Calculated properties

| Formula | Symmetry | Case | lab value | Method | Remark | Result |
|---|---|---|---|---|---|---|
| Ba2Au2Sn | C2/m | - | - | r2SCAN meta-GGA | - | theoretical electronic band gap 0.00 eV |
| RbMg4Sb3 | R-3m | neutral Sb vacancy (V_Sb) (8-fold site), 32-site supercell | - | DFT (PBEsol) | - | highest spin moment of any atom 0.049 μB |
| silica | P1 | Nb substituting for Si (Nb_Si) (site 2 of 4), dopant: Nb, 25% | - | r2SCAN meta-GGA | - | net spin magnetic moment per cell 1 μB |
| Ag2TeO3 | P21/c | (001) surface, 10.8 Å film | - | HSE06 hybrid DFT | - | theoretical electronic band gap 2.91 eV |
| YNi3Zn2 | Cmmm | neutral O interstitial defect (O_i), 36-atom supercell, elemental reference states | - | r2SCAN meta-GGA | - | formation enthalpy -1.64 eV |
| HgAl2SnO6 | R-3 | - | - | r2SCAN meta-GGA | - | theoretical electronic band gap 2.06 eV |
| HfCu2 | P6/mmm | - | - | optB86b-vdW | doubtful: it includes the strain energy of another functional's geometry | heat of formation -0.15 eV per atom |
| HfTiMoNi | F-43m | - | - | DFT (PBEsol) | - | frequency of the lowest Γ-point optical mode (negative values denote imaginary frequencies) 173.3 1/cm |
| ScIrSn | P-62m | - | - | r2SCAN meta-GGA | - | mean atomic volume 18.8 Å³/atom |
| beta-indium monoselenide | P63/mmc | Ir substituting for In (Ir_In), 1 out of 16 | - | MS0 | doubtful: it includes the strain energy of another functional's geometry | substitutional energy 3.08 eV |
| Zr8Sn(110) slab | I4/mmm | slab thickness = 20.4 Å | - | DFT-LDA | - | work function Φ 4.35 eV |
| MgLa2PtO6 | P21/c | (010) surface, 8.5 Å film | - | r2SCAN meta-GGA | - | ionization potential 5.34 eV |
| AgIn2Te3I(010) slab | Cm | slab thickness = 11.1 Å | - | r2SCAN meta-GGA | - | CBM depth below vacuum 4.09 eV |
| PdCu4 | C2/m | Ni substituting for Pd (Ni_Pd), 1 out of 6 | - | DFT (PBEsol) | - | density of states within about 0.4 eV of the Fermi energy 0.356 states/eV per atom |
| Fe3Ir | P4/mmm | Ni substituting for Ir (Ni_Ir), 1 out of 8 | - | DFT (PBEsol) | - | density of states within about 0.4 eV of the Fermi energy 0.901 states/eV per atom; spin polarization near EF -7.95 %; net spin magnetic moment per cell 68.82 μB; highest spin moment of any atom 2.695 μB |
| Li2SnI4 | P-1 | neutral native Li interstitial (Li_i), 35-atom supercell, elemental reference states | - | r2SCAN meta-GGA | doubtful: it includes the strain energy of another functional's geometry | formation enthalpy -0.33 eV |
| C15 TaV2 | - | Nb substituting for vanadium (Nb_V), 1 out of 16 | - | HSE06 hybrid DFT | - | density of states within about 0.4 eV of the Fermi energy 0.883 states/eV per atom |
| BiSb3Te6 | P21/m | - | BiSb3Te6 (alloy, R-3m): band gap 0.17 eV (FTIR absorption edge) | HSE06 hybrid DFT | - | theoretical minimum vertical band gap 0.776 eV |
| Pd3In2As | Cmc21 | (100) surface, 17.4 Å film | - | BEEF-vdW | doubtful: the cells may differ in a second way, such as a distortion that only some of them made, so their differences needn't come from the stated change | density of states within about 0.2 eV of the Fermi energy 0.420 states/eV per atom |
| Mg2RhIn3 | Pmma | neutral native Mg interstitial (Mg_i), 24-atom supercell, elemental reference states | - | MACE-MPA-0 (machine-learned potential) | - | formation enthalpy 1.32 eV |
| titanium monosulfide | P-6m2 | O substituting for S (O_S), 1 out of 18 | - | r2SCAN+rVV10 | - | density of states within about 0.4 eV of the Fermi energy 0.256 states/eV per atom |
| ordered Hf0.5Zr0.5Cu3(11-20) slab | R-3 | slab thickness = 3.7 Å | - | DFT (PBEsol) | - | density of states within about 0.2 eV of the Fermi energy 0.901 states/eV per atom |
| Sc6ZnAl5 | Cmmm | - | - | r2SCAN meta-GGA | - | density of states within about 0.4 eV of the Fermi energy 0.461 states/eV per atom |
| LaZn3N3 | P63/mmc | neutral Zn vacancy (V_Zn) (3-fold site), 42-site supercell | - | r2SCAN meta-GGA | - | mean outward relaxation of the nearest neighbours around the defect 0.201 Å; max. displacement of host atoms 0.201 Å |
| B3P2As | P3m1 | neutral B vacancy (V_B) (next to 1 As and 3 P), 24-atom supercell, elemental reference states | - | N12 | - | formation enthalpy 3.42 eV |
| La8Ir3(0001) slab | R-3 | slab thickness = 8.1 Å | - | r2SCAN meta-GGA | - | surface formation energy 0.71 J m⁻² |
| Pb2CdI6 | P-31m | atomically thin sheet, layer count 2 | - | DFT-LDA | - | theoretical electronic band gap 2.33 eV |
| cesium sodium iron chloride | I4/mmm | Se substituting for Cl (Se_Cl), 1 out of 18 | - | r2SCAN+rVV10 | - | substitutional energy 2.94 eV |
| Ba6PtAs2 | C2/m | (010) surface, 4.6 Å film | - | DFT (PBEsol) | - | surface formation energy 0.45 J m⁻² |
| ZrNbCo4 | F-43m | Ta substituting for Zr (Ta_Zr), 1 out of 4 | - | r2SCAN meta-GGA | - | density of states within about 0.4 eV of the Fermi energy 1.054 states/eV per atom; spin polarization near EF 1.96 %; net spin magnetic moment per cell 22.2 μB; highest spin moment of any atom 1.569 μB |
| BaAu2GaSi(100) slab | P4/nmm | slab thickness = 6.8 Å | - | DFT (PBEsol) | - | density of states within about 0.2 eV of the Fermi energy 0.630 states/eV per atom |
| YPd7Si2 | I4/mmm | neutral Si vacancy (V_Si), 30-atom supercell, elemental reference states | - | DFT (PBEsol) | - | formation enthalpy 3.10 eV |